DFT results

Ta$_3$TeBr$_7$ (Cm) was studied in r²SCAN+rVV10, where its volume equals 27.2 Å³/atom.
Within r2SCAN meta-GGA, Hf$_3$CuO (Cmcm) is found to have a volume of 15.8 Å³/atom.
Within r2SCAN meta-GGA, Ca3Ni2PdPt6 (R-3m) is found to have a volume of 17.6 Å³/atom.
CsHoMgCl$_6$ (P312) was studied in r²SCAN+rVV10, where its volume equals 32.7 Å³/atom.
Within r2SCAN meta-GGA, Ba$_3$AgIn$_2$ (Cmmm) is found to have a volume of 36.7 Å³/atom.
Y$_2$ScSe$_3$ (Immm) was studied in r2SCAN meta-GGA, where its volume equals 22.8 Å³/atom.
VO$_2$Te (C2/m) was studied in r²SCAN+U+rVV10, where its volume equals 16.0 Å³/atom.
Within r²SCAN+rVV10, C16H11N5S2 (P-1) is found to have a volume of 10.4 Å³/atom.
RbPbCu$_2$F$_8$ (I-4) was studied in r2SCAN meta-GGA, where its volume equals 14.4 Å³/atom.
Within r2SCAN meta-GGA, Pt4Ag (I4/mmm) is found to have a volume of 15.7 Å³/atom.
Within r2SCAN meta-GGA, La$_3$Ag$_4$Al$_4$ (Immm) is found to have a volume of 23.6 Å³/atom.
PbMnO(BO$_3$) (Pnma) was studied in r²SCAN+U, where its volume equals 12.5 Å³/atom. In experiments on it, the volume is 12.16 Å³/atom (diffraction).
Within r²SCAN+rVV10, Rb$_2$NaHoCl$_6$ (I4/m) is found to have a volume of 28.6 Å³/atom.
Within r2SCAN meta-GGA, CaCo$_3$ (R-3m) is found to have a volume of 14.9 Å³/atom.
Within r²SCAN+rVV10, YTe$_2$ (Immm) is found to have a volume of 30.4 Å³/atom.
NaLi$_2$TiBr$_6$ (P1) was studied in r²SCAN+U+rVV10, where its volume equals 24.9 Å³/atom.
Co$_6$Al$_5$Ge (Cmmm) was studied in r2SCAN meta-GGA, where its volume equals 11.4 Å³/atom.
Ce$_2$Ni$_4$GeSi$_3$ (P-4m2) was studied in r2SCAN meta-GGA, where its volume equals 15.5 Å³/atom.
Within r2SCAN meta-GGA, Ti$_2$FeCo (P4/mmm) is found to have a volume of 13.3 Å³/atom.
AuPa(PO$_4$)$_2$ (C2/m) was studied in r2SCAN meta-GGA, where its volume equals 18.0 Å³/atom.
Zr2Ni2GaBi (I-42d) was studied in r2SCAN meta-GGA, where its volume equals 18.6 Å³/atom.
Within r2SCAN meta-GGA, HfNbSnC (P-3m1) is found to have a volume of 16.6 Å³/atom.
SrY$_5$Te$_6$ (C2/m) was studied in r²SCAN+rVV10, where its volume equals 29.9 Å³/atom.
Within r2SCAN meta-GGA, CuAu7Ga2Sb2 (I4/mmm) is found to have a volume of 20.7 Å³/atom.
Hf2TiSi2 (P4/mbm) was studied in r2SCAN meta-GGA, where its volume equals 17.2 Å³/atom.
Within r2SCAN meta-GGA, Rb2NaNpO4 (P2/m) is found to have a volume of 17.1 Å³/atom.
Within r2SCAN meta-GGA, V$_4$Fe$_5$Zn (P4/mmm) is found to have a volume of 12.6 Å³/atom.
Within r²SCAN+rVV10, NbBi2 (I4/mcm) is found to have a volume of 24.4 Å³/atom.
Within r2SCAN meta-GGA, Ba$_2$PdZn$_3$Ga$_4$ (P-4m2) is found to have a volume of 21.9 Å³/atom.
Within r²SCAN+rVV10, LiNpI6 (P-31m) is found to have a volume of 39.4 Å³/atom.
Within r2SCAN meta-GGA, Sc$_2$MnFe$_5$B$_2$ (P4/mbm) is found to have a volume of 12.0 Å³/atom.
Within r²SCAN+rVV10, C$_{15}$H$_{14}$O$_4$S (P-1) is found to have a volume of 9.4 Å³/atom.